DFT results

Calculations on orthorhombic Nb3Al5 (Cmmm) with PBEsol yield a bulk modulus K of 142 GPa.

Calculations on tetragonal LaNiGe (I41md) with revTPSS (remark: doubtful: it includes the strain energy of another functional's geometry) yield a heat of formation of -0.73 eV per atom.

Calculations on Ca2SeTe (R3m) with r2SCAN yield a crystallographic density D_x of 4.013 g cm⁻³, a mean NN distance of 3.048 Å, a cell parameter a of 4.286 Å, a lattice constant c of 22.38 Å and a smallest separation between any calcium atom and another atom of 2.992 Å.

Calculations on orthorhombic SrCaF4 (Cmmm) with r2SCAN yield a crystallographic density D_x of 3.203 g cm⁻³, a mean NN distance of 2.286 Å, a cell parameter a of 7.522 Å, a unit-cell parameter b of 7.582 Å, a lattice constant c of 3.704 Å and an average distance from the F site to its 3 nearest neighbors of 2.344 Å.

Calculations on monoclinic CdN6 (C2) (at p = 15 GPa) with HSE06 yield a calculated band gap of 2.45 eV.

With HISS, we obtain for monoclinic V5Mo (C2/m) (remark: doubtful: it relaxed to a cell whose proportions differ from the given one's by over 8%) a calculated band gap of 0.00 eV.

Calculations on rhombohedral CsKBrI (R3m) with PBEsol+SOC (remark: doubtful) yield a hole effective mass m_h* harmonically averaged over directions of 1.381 m_e.

Calculations on orthorhombic La3Sc2P4As (Immm) with SevenNet-l3i5 (machine-learned potential) yield a heat of formation of -1.46 eV per atom.

Calculations on cubic Mg3HgS4 (P-43m) (+3% biaxial strain in (110), no Poisson relaxation) with vdW-DF-cx yield an E(ε) − E(0) of 16.34 meV atom⁻¹ and a mean in-plane normal stress in the tension-positive convention of 3.460 GPa.

Calculations on zinc blende GaN (F-43m) (at p = 12 GPa) with GFN1-xTB (tight binding) yield a volume of 11.7 Å³/atom. Measurements on GaN (P63mc) at ambient pressure find a volume of 11.52 Å³/atom (diffraction).

With HSE06, we obtain for tetragonal Zr2MoAu (P4/mmm) (applied [100]–[001] shear of +0.75%) a calculated band gap of 0.00 eV.

Calculations on monoclinic Ga2AlTe3 (C2/m) ([010] axis strained by +2.4%, remaining dimensions unchanged) with HSE06+D3(BJ) yield a calculated band gap of 1.74 eV.

With PBEsol, we obtain for orthorhombic Cs2CaSe2 (Ibam) a bulk modulus K of 18 GPa.

With PBEsol, we obtain for monoclinic LiSeO3F (C2/m) a calculated lowest direct bandgap of 3.776 eV.

Calculations on trigonal Mo2N (P-31m) with PBEsol yield a density of states within about 0.2 eV of the Fermi energy of 0.600 states/eV per atom.

With rVV10, we obtain for trigonal PtSnTe3S (P3m1) (+0.5% [11-20] uniaxial strain) a volume of 27.1 Å³/atom.

Calculations on cubic InMgBi (F-43m) (at p = 3 GPa) with PBEsol yield a volume of 28.2 Å³/atom.

Calculations on La2InCd (P4/mmm) with HSE06 (remark: without LO-TO splitting) yield a highest Γ-point phonon frequency of 104 cm⁻¹.

Calculations on CdZn4S3Te2 (Imm2) with vdW-DF-C09 yield a hole effective mass m_h* harmonically averaged over directions of 0.518 m_e.

Calculations on hexagonal ZrS (P-62m) with PBEsol yield a heat of formation of -1.51 eV per atom.

Calculations on wurtzite MgO (P63mc) with r2SCAN yield a lattice thermal conductivity at 300 K, averaged over x, y and z of 111.4 W/mK, a lattice thermal conductivity perpendicular to the c axis at 300 K of 102.5 W/mK, a κ_L,c(300 K) of 129.0 W/mK and an average lattice thermal conductivity of the isotopically pure crystal at 300 K of 123.8 W/mK. Experiment gives MgO (Fm-3m) a thermal conductivity of 53 W/(m K) (300 K, time-domain thermoreflectance), a thermal conductivity of 38 W/(m K) (polycrystal, 311 K, spectroscopically pure) and a thermal conductivity of 60 W/(m K) (295 K).

Calculations on SrNiMnZn (R3m) with r2SCAN yield a density of states within about 0.2 eV of the Fermi energy of 0.641 states/eV per atom, a mean Fermi velocity ⟨v_F⟩ of 3.738 10⁵ m/s, an electron spin polarization in an energy window around E_F of -39.72 % and a max. atomic spin moment m_s of 3.958 μB.

With r2SCAN+SOC, we obtain for orthorhombic Na3AlP2 (Ibam) a heat of formation of -0.65 eV per atom.

Calculations on MgZrAu2 (P63/mmc) with PBEsol (remark: without LO-TO splitting) yield a highest Γ-point phonon frequency of 303 cm⁻¹.